Computed values

PET-OMat-S (machine-learned potential) gives Ca3Pb (Pm-3m) (+2% (110) biaxial strain) a V/N of 34 Å³/atom. SevenNet-l3i5 (machine-learned potential) gives ScAl3B2N6 (P3m1) (at 16 GPa) a V/N of 9 Å³/atom. PET-OMat-S (machine-learned potential) predicts that InGa3N4 (Pc) has a V/N of 13 Å³/atom. GGA-PBEsol predicts that TiO2 (P3221) has a V/N of 20 Å³/atom. Measurements on TiO2 (P42/mnm) find a volume of 10.41 Å³/atom (diffraction). MACE-MPA-0 (machine-learned potential) gives LiAgSe (P4/nmm) a V/N of 18 Å³/atom. GGA-PBE predicts that SiGe (P-3m1) has a V/N of 22 Å³/atom. GGA-PBE predicts that InGaN2 (Pmc21) has a V/N of 14 Å³/atom. GGA-PBE predicts that SnPbSi2Ge4 (I-4) (+1% (001) biaxial strain) has a V/N of 26 Å³/atom. GGA-PBE predicts that bismuth scandate (R3c) has a V/N of 14 Å³/atom. Measurements on BiScO3 (C2) find a volume of 13.73 Å³/atom (diffraction). PET-OMat-S+D3(BJ) (machine-learned potential) predicts that MgCdTe2 (P3m1) has a V/N of 34 Å³/atom. GGA-PBEsol predicts that In2CdF4 (I4/mmm) has a V/N of 18 Å³/atom. GGA-PBE gives Ca2TiSiO6 (P4/mmm) (-1.5% strain applied along the [001] axis) a V/N of 10 Å³/atom. Measurements on unstrained Ca2TiSiO6 (Fm-3m) find a volume of 10.17 Å³/atom (diffraction). GGA-PBEsol predicts that GeSiN2O (Cm) (-0.75% (100) biaxial strain) has a V/N of 13 Å³/atom. r2SCAN+D3(BJ) gives Hf2P3I3 (Pm) a V/N of 27 Å³/atom. r²SCAN predicts that YCuOS (Pmm2) (+2.4% (001) biaxial strain) has a V/N of 17 Å³/atom. r²SCAN predicts that Rh (Fm-3m) has a V/N of 14 Å³/atom. Experimentally, it has a volume of 13.75 Å³/atom (diffraction).